DFT results

beta-Sn in I41/amd was studied in revTPSS, where its density of states within about 0.2 eV of the Fermi level equals 0.457 states/eV per atom and its mean Fermi velocity equals 13.20 10⁵ m/s.
Within GFN1-xTB (tight binding), Ge2SiC in P-4m2 (+1% biaxial strain in the (100) plane) is found to have a density of states within about 0.2 eV of the Fermi level of 0.100 states/eV per atom, an energy relative to the unstrained cell of 1.909 meV/atom and a mean in-plane stress, positive in tension of 1.696 GPa.
Ba2TiVO6 in P4/mmm (+3% axial strain along [001] at fixed cross-section) was studied in r2SCAN, where its mean distance to the nearest neighbour equals 2.155 Å, its shortest distance from V to its first shell of neighbours equals 1.980 Å and its longest distance from V to its first shell of neighbours equals 2.037 Å.
Within PBE, wurtzite ZnS in P63mc (-2% biaxial strain in the (0001) plane) is found to have a strain normal to the (0001) plane of 1.174 %.
Within HSE06@PBE, cadmium orthosilicate in Pbam is found to have a computed band gap of 2.62 eV.
Within PBEsol, ordered Zr0.5Ti0.5O2 in Pmma (-1.5% (001) biaxial strain) is found to have a volume of 12.6 Å³/atom.
Within HSE06@PBE, ordered Hf0.75Zr0.25O2 in P-4m2 (-1% (100) biaxial strain) is found to have a computed smallest direct gap of 6.292 eV.
PbSiC2 in P3m1 (in the unit cell of SnSiC2) was studied in revPBE, where its hole mass (harmonic mean over directions) equals 0.418 m_e.
Fe3Co8Pd in P2/m was studied in PET-OMat-S (machine-learned potential), where its volume equals 11.5 Å³/atom.
Within WC, MgCdZn2Te4 in P3m1 is found to have a hole mass (harmonic mean over directions) of 0.255 m_e.
Ho2NdMn13B2 in C222 was studied in PBE, where its lattice constant a equals 5.115 Å, its lattice constant b equals 8.981 Å and its lattice constant c equals 10.87 Å.
ilmenite (TiFeO3) (+2.4% equibiaxial strain in (0001), other strain components zero) was studied in PBE, where its magnetic moment equals 0.80 μB/atom.
GaPb3 in Fm-3m was studied in LDA, where its volume equals 26.8 Å³/atom.
Measurements on Si (diamond cubic, Fd-3m) at ambient pressure find a highest zone-centre phonon of 520 cm⁻¹ (single crystal, micro-Raman). silicon in Ia-3 (under an applied pressure of 1.5 GPa) was studied in SCC-DFTB (tight binding) (remark: without LO-TO splitting), where its highest zone-center phonon equals 474 cm-1.
Within MACE-MPA-0 (machine-learned potential), Zr4Ta4SiCN4 in C222 (remark: without LO-TO splitting) is found to have a highest zone-center phonon of 666 cm-1.
Within r2SCAN+rVV10, Y2Ge2Te5 in P3m1 (P3m1 order with 43% unlike pairs) (remark: doubtful: it includes the strain energy of another functional's geometry) is found to have an energy relative to the P-3m1 order with 29% unlike pairs of 18.52 meV/atom.